Computed values

At the PET-MAD-S 1.6 (machine-learned potential) level, HfBi2 (space group P4/nmm, no. 129) shows a Voigt–Reuss–Hill shear modulus of 24.64 GPa, an isotropic Young's modulus in the Voigt–Reuss–Hill (VRH) scheme of 67.22 GPa, an elastic stiffness coefficient c11 of 112.5 GPa, an elastic stiffness coefficient c12 of 90.14 GPa, an elastic stiffness coefficient c13 of 46.33 GPa and an elastic stiffness coefficient c33 of 151.6 GPa.
At the SevenNet-0 (machine-learned potential) level, La2Ni2SnSiN2 (space group P21/m) (2 + 2 superlattice) shows a Voigt–Reuss–Hill shear modulus of 33.91 GPa, an isotropic Young's modulus in the Voigt–Reuss–Hill (VRH) scheme of 91.85 GPa, a Poisson's ratio ν_H in the Hill approximation of 0.354, a longitudinal acoustic velocity (polycrystalline average) of 4.643 km s⁻¹, an aggregate shear-wave velocity V_S of 2.206 km s⁻¹ and a Debye characteristic temperature from elastic data of 287.5 K.
At the PET-MAD-S 1.6 (machine-learned potential) level, zinc-blende CdSe (space group F-43m, no. 216) shows a Voigt–Reuss–Hill shear modulus of 15.18 GPa, an isotropic Young's modulus in the Voigt–Reuss–Hill (VRH) scheme of 41.19 GPa, an elastic stiffness coefficient c11 of 59.82 GPa, an elastic stiffness coefficient c12 of 42.12 GPa, an elastic stiffness coefficient c44 of 21.78 GPa and a Poisson's ratio ν_H in the Hill approximation of 0.357. In experiments on CdSe (F-43m), the Young's modulus is 53 GPa (film, on GaSb (211)B substrate, nanoindentation). In experiments on CdSe (P63mc), the shear modulus is 15.29 GPa (polycrystal, 295 K, from pulse-echo speeds of sound) and the Poisson's ratio is 0.37.
According to MACE-MPA-0 (machine-learned potential), Hf3Zr3MnInBi (space group P-6) (1 + 1 superlattice) (remark: doubtful: it relaxed to a cell whose proportions differ from the given one's by over 8%) has a Voigt–Reuss–Hill shear modulus of 44.25 GPa, an isotropic Young's modulus in the Voigt–Reuss–Hill (VRH) scheme of 115.9 GPa, an elastic stiffness coefficient c11 of 156.4 GPa, an elastic stiffness coefficient c12 of 76.64 GPa, an elastic stiffness coefficient c13 of 80.55 GPa and an elastic stiffness coefficient c33 of 127.5 GPa.
According to PET-OMat-S (machine-learned potential), BeMgCdSSe2 (space group Pmn21, no. 31) (superlattice with 2/2 periodicity) has a Voigt–Reuss–Hill shear modulus of 21.66 GPa, an isotropic Young's modulus in the Voigt–Reuss–Hill (VRH) scheme of 57.51 GPa, a Poisson's ratio ν_H in the Hill approximation of 0.327, a longitudinal acoustic velocity (polycrystalline average) of 4.577 km s⁻¹, an aggregate shear-wave velocity V_S of 2.319 km s⁻¹ and a Debye characteristic temperature from elastic data of 271.9 K.
At the SevenNet-l3i5 (machine-learned potential) level, CsAg2IBrCl (space group Pmmn, no. 59) (superlattice with 2/2 periodicity) shows a Voigt–Reuss–Hill shear modulus of 3.36 GPa, an isotropic Young's modulus in the Voigt–Reuss–Hill (VRH) scheme of 8.73 GPa, a Poisson's ratio ν_H in the Hill approximation of 0.301, a longitudinal acoustic velocity (polycrystalline average) of 1.673 km s⁻¹, an aggregate shear-wave velocity V_S of 0.892 km s⁻¹ and a Debye characteristic temperature from elastic data of 87.65 K.
According to PET-MAD-S 1.6+D3(BJ) (machine-learned potential), CdAs2 (space group I4122, no. 98) has a Voigt–Reuss–Hill shear modulus of 20.92 GPa, an isotropic Young's modulus in the Voigt–Reuss–Hill (VRH) scheme of 54.19 GPa, an elastic stiffness coefficient c11 of 51.98 GPa, an elastic stiffness coefficient c12 of 37.54 GPa, an elastic stiffness coefficient c13 of 34.79 GPa and an elastic stiffness coefficient c33 of 87.56 GPa.
At the PET-MAD-S 1.6 (machine-learned potential) level, ordered Ba0.25Sr0.75InAs0.5P0.5 (space group Cm, no. 8) (superlattice with 2/2 periodicity) shows a Voigt–Reuss–Hill shear modulus of 19.71 GPa, an isotropic Young's modulus in the Voigt–Reuss–Hill (VRH) scheme of 49.69 GPa, a Poisson's ratio ν_H in the Hill approximation of 0.261, a longitudinal acoustic velocity (polycrystalline average) of 3.571 km s⁻¹, an aggregate shear-wave velocity V_S of 2.032 km s⁻¹ and a Debye characteristic temperature from elastic data of 213.9 K.